DFT results

Formula  Space group  Case  Functional  Bulk modulus B0 [GPa]  experiment
Ba2Mg(BO3)2  R-3m  -  r²SCAN+rVV10  105  -
Nb₃W₂Si₃C  P4/mmm  -  r²SCAN+rVV10  232  -
Nb2In4Al  P4/mbm  -  DFT-r2SCAN  104  -
CsSnCl3  Pnma  -  r²SCAN+rVV10  26  -
AlSiSe  R3̄m  -  r²SCAN+rVV10  39  -
PdHf₇O₁₆  C2/c  -  DFT-r2SCAN  186  -
Tc₉Al₈Ge₁₀  Pmm2  -  DFT-r2SCAN  188  -
Cd₂InGaGe₂N₆  P2₁  -  DFT-r2SCAN  163  -
MnMo₁₇S₃₆  Amm2  -  r²SCAN+rVV10  56  -
Ge₂TeSe  C2/m  -  r²SCAN+rVV10  29  Ge2TeSe (alloy, R3m): bulk modulus 43 GPa (synchrotron powder XRD in a diamond anvil cell)
SrCu₂Si₂  I4/mmm  -  DFT-PBEsol  95  -
Zr₂Ni₃Pd₆Sn  P6₃/mmc  -  DFT-r2SCAN  183  -
Ni5Zn6Ga2  I-43m  -  DFT-r2SCAN  149  -
RbLaZrO4  P-421m  -  DFT-r2SCAN  84  -
Ba₃Au₃C₁₆  Pmm2  -  r²SCAN+rVV10  101  -
delafossite CuCoO2  R-3m  no spin  r²SCAN+U  201  -
K2MgSiS4  I-42m  -  r²SCAN+rVV10  33  -
Sr2Si3O8  P21/c  -  DFT-r2SCAN  66  -
Co₂GaGe₂  P3̄m1  -  DFT-r2SCAN  154  -
Sc₃Co₂Al  Fd3̄m  -  DFT-r2SCAN  79  -
Sb₃AsTe₂  P3̄m1  -  r²SCAN+rVV10  37  -
BeAl₂SnN₄  Pc  -  DFT-r2SCAN  189  -
Hf₇C₅Bi₄  P3̄m1  -  DFT-r2SCAN  65  -
cubic perovskite lead(II) titanate  -  -  DFT-r2SCAN  193  PbTiO3 (tetragonal perovskite, P4mm): bulk modulus 82.4 GPa (Birch-Murnaghan fit, K0' assumed 4.0, X-ray diffraction compression)
Li₄MgCdAs₂Te  P3m1  -  r²SCAN+rVV10  41  -
Mn₄AlB₅  Pmmm  -  DFT-r2SCAN  162  -
Pb₂Hf₃O₈  C2/m  -  DFT-r2SCAN  70  -
Fe₇Au  P4/mmm  -  DFT-r2SCAN  168  -
Dy₁₅SbO₂₄  R3  -  DFT-r2SCAN  147  -
CrZr2VN4  Cm  -  DFT-r2SCAN  243  -
ZrPdSn  F-43m  -  DFT-r2SCAN  129  -
CaYMg₁₇  R3m  -  DFT-r2SCAN  38  -